| Formula | Space group | Case | Functional | Remark | Result | experimental value |
|---|---|---|---|---|---|---|
| ScCo2Sn | Fm-3m | - | PET-OMat-S (machine-learned potential) | without LO-TO splitting | highest-frequency Γ mode without LO–TO splitting 257 cm⁻¹ | - |
| YAgS₂ | P2/m | - | r2SCAN meta-GGA | doubtful | me* 0.82 m₀ | - |
| IrGe₂ | I4/mcm | - | rVV10 | doubtful: it includes the strain energy of another functional's geometry | ΔEf -0.1 eV atom⁻¹ | - |
| AgAl | Cmme | - | r2SCAN meta-GGA | - | V/N 16 Å³ per atom | AgAl (R-3m): volume 17.18 Å³/atom (diffraction) |
| InP | - | - | r2SCAN meta-GGA | - | V/N 26 Å³ per atom | volume 25.27 Å³/atom (diffraction) |
| chalcopyrite CuGaS2 | I-42d | -3% uniaxial strain along [110] | r2SCAN meta-GGA | - | V/N 18 Å³ per atom | unstrained CuGaS2 (I-42d): volume 18.72 Å³/atom (diffraction) |
| ordered In₀.₅Al₀.₅As₀.₂₅Sb₀.₇₅ | Pmm2 | - | vdW-DF2 | without LO-TO splitting | highest-frequency Γ mode without LO–TO splitting 294 cm⁻¹ | - |
| LaYSe₃ | Pnma | - | PET-OMat-S+D3(BJ) (machine-learned potential) | without LO-TO splitting | highest-frequency Γ mode without LO–TO splitting 211 cm⁻¹ | - |
| ordered MgScMo₀.₅W₀.₅O₄ | C2/m | - | r2SCAN+D3(BJ) | not the ground state; doubtful: a reported test of magnetic order or of stability may not show what is said of it | highest spin moment of any atom 1.556 μ_B | - |
| LiFe₂Si | Fm3̄m | - | WC | - | electronic density of states near the Fermi level (within about 0.2 eV) 1.231 states/eV per atom; mean Fermi velocity ⟨vF⟩ 2.548 10⁵ m/s; near-EF spin polarization -79.25 %; highest spin moment of any atom 1.231 μ_B | - |
| NbRu2Ni | P4/mmm | - | HSE06 hybrid DFT | - | theoretical bandgap 0.0 eV | - |
| Mg2Y | I4/mmm | - | PET-OMAD-S (machine-learned potential) | doubtful: it relaxed to a cell whose proportions differ from the given one's by over 8% | bulk elastic modulus 37 GPa | - |
| ordered Zn₀.₂₅Cd₀.₇₅O₂ | R3̄ | - | HSE06 hybrid DFT | - | highest zone-center phonon frequency of the computed cell 979.5 cm⁻¹; formation energy referenced to the Pa3̄ phases of ZnO₂ and CdO₂ 22.07 meV per atom | - |
| CoCu2In2 | P3m1 | at 8 GPa | GGA-PBEsol | - | min. optical phonon freq. at Γ (imag. as negative) 109.3 cm⁻¹ | - |
| Ba₂Sc₂P₂C | I4/mmm | - | GGA-PBEsol | - | electronic density of states near the Fermi level (within about 0.2 eV) 0.086 states/eV per atom; G_VRH 34.88 GPa; Hill Young's modulus EH 84.52 GPa; c11 159.8 GPa; c12 37.69 GPa; c13 12.23 GPa | - |
| GeTiO₄ | Cmmm | - | r2SCAN meta-GGA | - | ΔEf -2.6 eV atom⁻¹ | - |
| Mg₂Mo₃O₈ | P6₃mc | - | vdW-DF-cx | doubtful: the cells may differ in a second way, such as a distortion that only some of them made, so their differences needn't come from the stated change | theoretical bandgap 0.9 eV | - |
| AcCuOTe | P4/nmm | - | LDA+U | - | theoretical bandgap 1.3 eV | - |
| ordered Ti₂In₀.₅Al₀.₅C | P6̄m2 | - | r2SCAN meta-GGA | - | ΔEf -0.8 eV atom⁻¹ | - |
| CaGd₂InS | P4/mmm | - | HSE06 hybrid DFT | not the ground state | V/N 29 Å³ per atom | - |
| Ra₂SrS₃ | Immm | - | GGA-PBEsol | - | bulk elastic modulus 45 GPa | - |
| K₂NaRhI₄Br₂ | C2/m | - | HSE06 hybrid DFT | - | theoretical smallest direct gap 2.478 eV | - |
| La3BiAs2 | Immm | - | GGA-PBEsol | - | ΔEf -1.3 eV atom⁻¹ | - |
| Li₃WO₃F₃ | R3 | - | DD-RSH-CAM | - | theoretical bandgap 8.8 eV | - |
| Ca₂AuCuP₂ | P6̄m2 | - | GGA-PBEsol | without LO-TO splitting | highest-frequency Γ mode without LO–TO splitting 306 cm⁻¹ | - |
| Ni2Ga2Al | P-3m1 | +1% biaxial strain in the (0001) plane | GGA-PBEsol | - | electronic density of states near the Fermi level (within about 0.2 eV) 0.275 states/eV per atom; mean in-plane stress σ∥ (positive = tensile) 2.991 GPa | - |
| Tl₂ZrBr₅I | I4mm | at the lattice parameters of Cs₂ZrBr₅I | PET-MAD-S 1.6 (machine-learned potential) | without LO-TO splitting | highest-frequency Γ mode without LO–TO splitting 213 cm⁻¹ | - |
| LaYRu₂Ge₂Si₄ | Amm2 | - | HSE06 hybrid DFT | - | vL (polycrystal) 5.655 km s⁻¹; transverse sound velocity vt of the polycrystalline aggregate 3.050 km s⁻¹; Debye temperature ΘD from the average sound velocity 387.2 K | - |
| Ba₂Au₃ | R3̄m | - | DFT-LDA | - | V/N 29 Å³ per atom | - |
| KIn₂ | Imma | - | PET-OMAD-S (machine-learned potential) | - | V/N 31 Å³ per atom | - |
| AlBiSe₂ | C2/c | at the lattice parameters of AlBiS₂ | HSE06 hybrid DFT | - | electronic density of states near the Fermi level (within about 0.4 eV) 0.103 states/eV per atom | - |
| CaHfSb | P4/nmm | - | PET-OMAD-S (machine-learned potential) | - | min. optical phonon freq. at Γ (imag. as negative) 88.80 cm⁻¹ | - |